First-principles data

Measurements on H2 (P63/mmc) at ambient pressure find a highest zone-centre phonon of 4150 cm⁻¹ (coherent Raman spectroscopy of the Q1(0) vibron). H (I4/mmm) (at 2 GPa) was studied in r2SCAN+D3(BJ) (remark: without LO-TO splitting), where its top zone-centre optical mode equals 4408 cm⁻¹. ilmenite-type MnSnO3 (R-3) was studied in hybrid DFT (HSE06) (remark: not the ground state; without LO-TO splitting), where its top zone-centre optical mode equals 631 cm⁻¹.